Computed values

At the HSE06 hybrid DFT level, BaCu6Te6S (space group P2, No. 3) shows a computed VBM–CBM gap of 0.2 eV. At the HSE06 hybrid DFT level, Ba2SiAs2 (space group P21/c, No. 14) shows a computed VBM–CBM gap of 0.8 eV. At the r2SCAN meta-GGA level, Mg3Al13 (space group Amm2) shows a computed VBM–CBM gap of 0.0 eV. According to r2SCAN meta-GGA, La3O3Cl (space group R-3, No. 148) has a computed VBM–CBM gap of 0.6 eV. According to HSE06 hybrid DFT, Ni2Mo3O8 (space group P63mc, No. 186) has a computed VBM–CBM gap of 2.8 eV. In experiments on Ni2Mo3O8 (P63mc), the band gap is 1.7 eV (polar hexagonal A2Mo3O8 (kamiokite type), single crystal, optical transmittance). At the HSE06 hybrid DFT level, RbNa(BH4)2 (space group P3m1, No. 156) shows a computed VBM–CBM gap of 7.5 eV. According to HSE06 hybrid DFT, AgMgGaF6 (space group P-31c, No. 163) has a computed VBM–CBM gap of 4.6 eV. According to r2SCAN meta-GGA, V6Rh5Ir (space group C2/m, No. 12) has a computed VBM–CBM gap of 0.0 eV. According to HSE06 hybrid DFT, Ba6Sb2PSe (space group P21/c) has a computed VBM–CBM gap of 0.0 eV. According to HSE06 hybrid DFT, holmia (space group Ia-3, No. 206) (remark: 4f levels left out) has a computed VBM–CBM gap of 5.5 eV. In the lab, Ho2O3 (Ia-3) shows a band gap of 5.42 eV. At the HSE06 hybrid DFT level, Ba2AgSb (space group Fm-3m, No. 225) shows a computed VBM–CBM gap of 0.5 eV. At the HSE06 hybrid DFT level, Rb2PrTmS4 (space group P2/m) (remark: 4f levels left out) shows a computed VBM–CBM gap of 3.1 eV. At the HSE06 hybrid DFT level, AlB (space group R3m, No. 160) shows a computed VBM–CBM gap of 0.0 eV. At the r2SCAN meta-GGA level, Ba6PdCu (space group P-31c, No. 163) shows a computed VBM–CBM gap of 0.0 eV. At the HSE06 hybrid DFT level, NaLi2CeCl6 (space group R3, No. 146) shows a computed VBM–CBM gap of 4.8 eV. According to HSE06 hybrid DFT, Ni5Pt7 (space group Pmm2) has a computed VBM–CBM gap of 0.0 eV. At the GW (G₀W₀@r²SCAN) level, calcium diiodide (space group P-3m1, No. 164) shows a computed VBM–CBM gap of 6.1 eV. Experiment gives it a band gap of 6.0 eV. According to HSE06 hybrid DFT, NbO(PO4) (space group Pnma) has a computed VBM–CBM gap of 4.8 eV. At the r²SCAN+rVV10 level, La2(C4O4)(SO4)2·4H2O (space group P21/c) shows a computed VBM–CBM gap of 3.2 eV. At the HSE06 hybrid DFT level, CsYbCl3 (space group Pm-3m, No. 221) shows a computed VBM–CBM gap of 3.1 eV. According to HSE06 hybrid DFT, FrAu (space group Cmcm, No. 63) has a computed VBM–CBM gap of 0.0 eV. According to r²SCAN+U, CaCuO2 (space group Cmcm, No. 63) has a computed VBM–CBM gap of 1.9 eV. In experiments on CaCuO2 (P4/mmm), the band gap is 1.5 eV. At the HSE06 hybrid DFT level, BaCaMoF7 (space group P21/c, No. 14) shows a computed VBM–CBM gap of 4.5 eV. At the r2SCAN meta-GGA level, Y2CoIrSi4 (space group Amm2) shows a computed VBM–CBM gap of 0.0 eV.